Computed values

B2 RhAl (Pm-3m), at 2.5 GPa
functional: GGA-PBEsol
lattice constant a: 2.961 angstrom
density: 8.309 g cm⁻³
mean NN distance: 2.564 angstrom
smallest first-neighbour distance of rhodium: 2.564 angstrom
longest Rh bond length in the first coordination shell: 2.564 angstrom
dilatation ΔV/V: -1.131 %
measured: RhAl (CsCl type, Pm-3m) at ambient pressure: a = 2.98 Å; RhAl (Pm-3m) at ambient pressure: density = 8.1 g/cm³ (X-ray)

rhombohedral Pt₃Cu₃Al₂ (R3̄m)
functional: GGA-PBE
E_f: -0.4 eV atom⁻¹

rhombohedral RuNi (R3̄m), +1.6% biaxial strain in (0001), no Poisson relaxation
functional: DFT-LDA
mean NN distance: 2.548 angstrom
smallest first-neighbour distance of nickel: 2.548 angstrom
longest Ni bond length in the first coordination shell: 2.611 angstrom

trigonal CaMg₂Sb₂ (P3̄m1), ε_[11̄00] = -1.2%, uniaxial
functional: GGA-PBEsol
hole effective mass m_h* harmonically averaged over directions: 0.208 mₑ
energy relative to the unstrained structure: 0.856 meV per atom
uniaxial normal stress (compression negative): -0.825 GPa

tetragonal GaAlSb₂ (P4̄m2), -2% (001) biaxial strain
functional: PET-OMAD-S (machine-learned potential)
remark: without LO-TO splitting
highest phonon wavenumber at q = 0 (without LO–TO splitting): 330 cm-1

Fe4O5 (Cmcm)
functional: HSE
remark: not the ground state
total magnetic moment per atom: 2.0 Bohr magnetons per atom

cubic BaSnO3 (Pm-3m)
functional: MACE-MPA-0 (machine-learned potential)
bulk modulus K: 133 GPa
measured: bulk modulus = 176 GPa (cubic perovskite, powder, 300 K, high-pressure synchrotron x-ray diffraction)

monoclinic sodium zinc orthosilicate (Pc), -1.2% (001) biaxial strain
functional: GGA-PBE
theoretical energy gap: 3.2 eV

rhombohedral MgSeO (R3)
functional: GGA-PBE
hole effective mass m_h* harmonically averaged over directions: 1.113 mₑ

AlInGa6Sb8 (F-43m), at 1 GPa
functional: r²SCAN
theoretical direct gap E_g,dir: 0.463 eV

zinc(II) oxide, nanosheet, in-plane strain: +3%, biaxial
functional: r²SCAN
CBM depth below vacuum: 3.6 eV

Pb8S7Se (P2/m)
functional: HSE
theoretical energy gap: 0.9 eV

BaMgHfZrO6 (Pmmm)
functional: r²SCAN
remark: doubtful
hole effective mass m_h* harmonically averaged over directions: 1.372 mₑ

PdNiSi2 (P21/m), +0.5% biaxial strain in the (001) plane
functional: GGA-PBEsol
theoretical energy gap: 0.0 eV

face-centered cubic lithium metal
functional: WC
theoretical energy gap: 0.0 eV
measured: Li (bcc, Im-3m): band gap = 0 eV (a metal, no gap)

SiO2 (Ama2)
functional: non-SCC DFTB (tight binding)
volume: 14 Å³/atom
measured: SiO2 (P3121): volume = 12.58 Å³/atom (diffraction)